metallic silver (Ag) | DFT (PBE) | ⟨v$_F$⟩ 13.93 10⁵ m/s | shear modulus (VRH average) 27.40 GPa | aggregate Young's modulus Y (VRH) 74.69 GPa | single-crystal elastic constant C11 110.5 GPa | single-crystal elastic constant C12 80.88 GPa | single-crystal elastic constant C44 41.38 GPa; vs measured: shear modulus 29 GPa (polycrystal, cast block, average over directions, torsion), Young's modulus 80 GPa (fcc), C11 123 GPa, C12 93.4 GPa (A1, single crystal, 298 K, adiabatic), C44 44 GPa (fcc, single crystal)
SrAu$_2$Se$_4$ (I4$_1$/a) | DFT-LDA | E$_{form}$ -0.62 eV per atom
CaCoF$_4$ (Cmmm) | PET-OMat-S (machine-learned potential) | mean atomic volume 14.2 A^3/atom
CdHgSe$_2$ (P$\bar{4}$m2) | PET-OMAD-S (machine-learned potential) | lowest ω$_{opt}$(Γ) (< 0 if imaginary) 26.27 cm⁻¹
Rb$_2$Mn$_5$As$_4$ (Cmcm) | DFT (PBE) | net magnetic moment μ 0.00 μB/atom
Al$_2$NP (R3m), +1% [11$\bar{2}$0] uniaxial strain, lateral dimensions fixed | PBE+D3(BJ) | lowest ω$_{opt}$(Γ) (< 0 if imaginary) 150.2 cm⁻¹
zinc-blende AlP (F-43m) | DFT (PBEsol) | E$_{form}$ -0.58 eV per atom; vs measured: formation enthalpy -166.5 kJ/mol (single crystal, 298 K)
WSTe (P6$_3$mc) | DFT-LDA | mean atomic volume 20.1 A^3/atom
AsGaN2 (P3m1), on the lattice of InGaN2 | DFT-LDA | computed energy gap 0.00 eV
CuAu-I ordered InGaAs$_2$ | PBE+D4 | mean atomic volume 25.8 A^3/atom
quartz-type aluminum orthoarsenate, in the AlPO$_4$ lattice | DFT (PBEsol) | computed E$_g$^dir 4.079 eV
InSbSeTe$_2$, nanosheet, in-plane ε$_{xx}$ = ε$_{yy}$ = +3% | HSE06@PBE (remark: doubtful) | ionisation energy 5.81 eV
CrNbC$_2$ (P$\bar{6}$m2) | PET-OMat-S (machine-learned potential) | E$_{form}$ -0.03 eV per atom
Sn$_4$S$_3$Se$_2$Te$_3$ (Pm), -2.4% [010] uniaxial strain | optB86b-vdW | computed energy gap 0.00 eV
MgZn$_5$Se$_3$Te$_3$ (P3m1) | PET-OMat-S (machine-learned potential) (remark: without LO-TO splitting) | ω$_{max}$(Γ) 270 cm⁻¹
SnGeSSe (Pmc2$_1$) | rVV10 | a-axis length 3.964 angstrom | cell length b 4.619 angstrom | c 11.17 angstrom | density 4.912 g/cc | mean nearest-neighbour distance 2.602 angstrom
Co$_2$Al$_{13}$Sn (Amm2) | PET-OMat-S (machine-learned potential) | mean atomic volume 16.1 A^3/atom
ferric niobate (FeNbO$_4$) (Cmmm), in the ferromagnetic phase | PW91 | DOS within ~0.4 eV of E$_F$ 0.296 states/eV per atom | spin polarisation in the vicinity of the Fermi level -17.93 % | largest single-site spin moment (m$_{max}$) 3.818 μB
LiVNBr (P$\bar{6}$m2), at a pressure of 2 GPa | PBE+D3(BJ) | computed energy gap 0.00 eV
YSc$_2$N$_3$ (P$\bar{3}$m1), ε$_{biax}$ = +1% in the (0001) plane | DFT (PBEsol) | mean atomic volume 12.4 A^3/atom
NbSe2 (P63/mmc) | GFN1-xTB (tight binding) | mean atomic volume 17.5 A^3/atom; vs measured: volume 21.44 Å³/atom (diffraction)
Nb$_2$CN (Cmmm), sheared by +1.5% between the [010] and [001] axes | DFT (PBEsol) | DOS within ~0.4 eV of E$_F$ 0.397 states/eV per atom | strain energy per atom 1.084 meV per atom | shear stress τ 2.098 GPa
Pb$_2$HfTiO$_6$ (P4/mmm) | DFT (PBEsol) | computed energy gap 1.64 eV
Al$_3$B$_5$N$_8$ (Amm2), at a pressure of 2 GPa | rev-vdW-DF2 | mean atomic volume 10.3 A^3/atom